Simulation summary

At the LC-ωPBE level, Li5InO4 (space group C2/m) shows a theoretical band gap of 8.45 eV.
At the DD-r2SCANH level, Rb2K2Sr3CaBi4 (space group Fmm2) (in the Rb2K2Sr3CaSb4 lattice) shows a theoretical band gap of 1.86 eV.
According to LDA, CsCdP (space group P-6m2) has a theoretical band gap of 0.47 eV.
According to HSE06, InGaAlBSb4 (space group P222) has a theoretical band gap of 0.29 eV.
According to PBEsol+DMFT, MnBeZn2O4 (space group I-42m) (uniaxial strain ∥ [110]: -0.8%) has a theoretical band gap of 2.77 eV.
At the r2SCAN+D3(BJ)-ATM level, Ca2ZrO4 (space group Pbam) shows a theoretical band gap of 4.38 eV.
As measured, BaCu2Se2 (Pnma) has an optical gap of 1.8 eV (roughly, at room temperature, by optical transmission and diffuse reflectance, on a polycrystal). At the PBEsol level, BaCu2Se2 (space group I4_1/amd) shows a theoretical band gap of 1.33 eV.
According to LDA, ordered Hg0.2Zn0.8S (space group I-4) has a theoretical band gap of 1.25 eV.
At the HISS level, MgZr3N (space group Pmmm) shows a theoretical band gap of 0.00 eV.
In the lab, unstrained GaTaO4 (P2/c) shows a band gap of 4.61 eV (powder, diffuse reflectance). At the HSE06 level, wolframite-type gallium tantalate (ε = +1% along [100], all other strain components zero) shows a theoretical band gap of 5.16 eV.
According to SCAN+rVV10, TiWN2 (space group Pmm2) has a theoretical band gap of 0.00 eV.
According to r2SCAN+D3(BJ), Hf2Cl4IBr3 (space group P1) has a theoretical band gap of 3.14 eV.
According to HSE12, LaCuTe (space group P-6m2) (in the LaPdTe lattice) has a theoretical band gap of 0.00 eV.
According to r²SCAN, HfNb3N4 (space group Pmm2) has a theoretical band gap of 0.00 eV.
According to r²SCAN, Mg4Mn4SnSi2Ge (space group I4mm) has a theoretical band gap of 0.00 eV.
According to AK13, GaAl2P2As (space group P3m1) (uniaxial strain ∥ [11-20]: -1%) has a theoretical band gap of 2.52 eV.
At the HSE06 level, InGeGaTe3 (space group I4mm) (+2% biaxial strain in the (100) plane, other dimensions held) shows a theoretical band gap of 0.00 eV.
At the HSEsol level, BeZn2Te3 (space group P3m1) (under 1.5 GPa pressure) shows a theoretical band gap of 2.57 eV.
At the PBEsol level, CuCo2Ni2 (space group C2/m) shows a theoretical band gap of 0.00 eV.
Experimentally, ZrS2 (P-3m1) has a band gap of 1.78 eV (single crystal, optical absorption). At the TM level, zirconium disulfide (space group R-3m) shows a theoretical band gap of 0.88 eV.
According to DD-PBE0, BiSbGeO5 (space group Cm) has a theoretical band gap of 3.93 eV.
According to BEEF-vdW, RbKP2F8 (space group C2) (in the RbKAs2F8 lattice) has a theoretical band gap of 4.76 eV.
According to PBEsol, SnHfO3 (space group R3m) has a theoretical band gap of 2.62 eV.
At the HSE06 level, HfCuGe (space group P-6m2) shows a theoretical band gap of 0.00 eV.
At the HSE06@PBE level, LiBeAs (space group P4/nmm) (+3% biaxial strain parallel to (100), zero out-of-plane strain) shows a theoretical band gap of 1.50 eV.
At the HISS level, CaAuAs (space group Amm2) shows a theoretical band gap of 0.00 eV.
At the BEEF-vdW level, ordered PtSe1.2Te0.8 (space group P3m1) (under 2 GPa pressure) shows a theoretical band gap of 0.00 eV.
At the r²SCAN level, In5AlAs6 (space group P3m1) (uniaxial strain ∥ [1-100]: -1.5%) shows a theoretical band gap of 0.34 eV.
At the HSEsol level, magnesium hexafluorotitanate (space group R-3) shows a theoretical band gap of 6.97 eV.
At the HSE06 level, YInAl2N4 (space group I-4) shows a theoretical band gap of 3.05 eV.
According to HSE06, Sc2In2AlN5 (space group R3m) has a theoretical band gap of 2.98 eV.
At the HSE06 level, Mo3In (space group P4/mmm) shows a theoretical band gap of 0.00 eV.